- CdSnS2 (space group R3m, #160): DFT (r2SCAN) (remark: doubtful: it includes the strain energy of another functional's geometry) ΔEf -0.45 eV atom⁻¹
- B3 zinc oxide, -1% biaxial strain in the (111) plane: DFT (r2SCAN) calculated E_gap 1.13 eV; vs experiment: unstrained ZnO (zinc blende, F-43m): band gap = 3.27 eV
- AlBAs2 (space group R3m, #160), at 20 GPa: DFT-PBEsol cell volume per atom 15.3 Å³ per atom
- YPtP (space group F-43m, #216): DFT-PBEsol isotropic shear modulus μ (Hill approximation) 21.27 GPa, Young's modulus (Voigt–Reuss–Hill average) 60.28 GPa, C11 167.7 GPa, C12 97.77 GPa, C44 15.06 GPa, Voigt-Reuss-Hill Poisson ratio ν_VRH 0.417
- rocksalt lead telluride (space group Fm-3m, #225), +0.75% biaxial strain in the (001) plane: PBE0 calculated E_gap 1.62 eV; vs experiment: unstrained PbTe (Fm-3m): band gap = 0.32 eV (298 K)
- SrHgO2 (space group R-3m, #166), +1.5% biaxial strain in the (0001) plane: DFT (LDA) cell volume per atom 19.1 Å³ per atom; vs experiment: unstrained SrHgO2 (P3221): volume = 20.14 Å³/atom (diffraction)
- TiVGe2 (space group P4/mmm): DFT (r2SCAN) mean density of states in a window of roughly ±0.2 eV centred on EF 0.835 states/eV per atom, average vF 2.616 10⁵ m/s
- zinc telluride (space group F-43m, #216): DFT-PBEsol C44 32.32 GPa, Voigt-Reuss-Hill Poisson ratio ν_VRH 0.294, longitudinal sound velocity vl (polycrystalline) 3.801 km/s, speed of sound (shear waves, polycrystal) 2.054 km/s, Debye characteristic temperature from elastic data 224.8 K; vs experiment: C44 = 30.8 GPa (cubic), Poisson's ratio = 0.31, longitudinal speed of sound = 3.8 km/s (298 K), Debye temperature = 223 K
- AlB2-type scandium diboride (space group P6/mmm, #191): WC cell volume per atom 9.8 Å³ per atom; vs experiment: volume = 10.08 Å³/atom (diffraction)
- wurtzite boron nitride, +1.5% shear strain between [1-100] and [0001]: DFT-PBEsol isotropic shear modulus μ (Hill approximation) 390.6 GPa, Young's modulus (Voigt–Reuss–Hill average) 876.1 GPa, E(ε) − E(0) 1.380 meV atom⁻¹, shear stress component 5.011 GPa, Voigt-Reuss-Hill Poisson ratio ν_VRH 0.121; vs experiment: BN (cubic, F-43m): Poisson's ratio = 0.121 (298 K, isotropic aggregate average from single-crystal elastic constants); unstrained BN (cubic, F-43m): shear modulus = 409 GPa (isotropic average); unstrained BN (h-BN, P63/mmc): Young's modulus = 84 GPa (ceramic, 298 K)
- 2H-SnS2 (space group P-3m1), -2% biaxial strain in the (0001) plane: PBE+D3(BJ) cell volume per atom 22.0 Å³ per atom
- Sb2AlNAs2 (space group I-4m2): SCAN (remark: doubtful: it includes the strain energy of another functional's geometry) ΔEf 0.29 eV atom⁻¹